Calculated properties

4H-ZnS (under +3.6% shear between [0001] and [1-100]) was studied in PBE0, where its calculated energy gap equals 3.9 eV. As measured, unstrained ZnS (4H, P63mc) has a band gap of 3.85 eV.
Within SevenNet-0 (machine-learned potential), rhombohedral LaFeO3 (space group R-3c) (+1% axial strain in the [11-20] direction) (remark: doubtful: the cells may differ in a second way, such as a distortion that only some of them made, so their differences needn't come from the stated change) is found to have an E(ε) − E(0) of 0.658 meV per atom.
YRu4Si6 (yttrium ruthenium silicide) (space group I-42m) was studied in PET-OMat-S (machine-learned potential), where its bulk modulus B0 equals 159 GPa.
Within r²SCAN, scheelite-type YVO4 is found to have a volume per atom of 12 A^3/atom. When YVO4 (I41/amd) is measured, the volume is 13.28 Å³/atom (diffraction).
C2N2S (space group Pbca) (ε_biax = +1% in the (100) plane) was studied in evGW0@r2SCAN, where its calculated energy gap equals 7.4 eV.
Within r²SCAN, MgZrPd2 intermetallic (space group Fm-3m) is found to have a bulk modulus B0 of 132 GPa.
Nb3NiO8 (niobium nickel oxide) (space group Cm) was studied in LDA, where its magnetization M equals 0.1 Bohr magnetons per atom.
Within r2SCANh, Br (space group Cmce) (pressure: 2 GPa) is found to have a calculated minimum direct energy gap of 2.640 eV.
CrPd3 intermetallic (space group I4/mmm) (pressure: 7.5 GPa) was studied in PBEsol+DMFT, where its highest long-lived on-site d-electron moment in the paramagnetic (PM) phase equals 4.122 Bohr magnetons and its highest instantaneous on-site magnetic moment of the d electrons equals 4.245 Bohr magnetons.
Within PBEsol, Na4AlGaF10 (sodium aluminum gallium fluoride) (space group C2/m) (under +5.4% shear between [100] and [010]) is found to have a strong-absorption onset (α = 10 μm⁻¹) of 6.776 eV, a reflectivity at 589 nm of 2.574 %, a refractive index n (λ = 589 nm) of 1.382, a k at 589 nm of 0.000, a refractive index n (λ = 193 nm) of 1.593 and a k at 193 nm of 0.082.
Within HSE06, ZnSe (zinc selenide) (space group P42/mnm) is found to have a calculated minimum direct energy gap of 2.561 eV. Measurements on ZnSe (zincblende, F-43m) find a band gap of 2.67 eV.
Within TPSS, Ti2TaCu6 intermetallic (space group P6/mmm) is found to have a density of states N(E) averaged over approximately EF ± 0.2 eV of 0.514 states/eV per atom.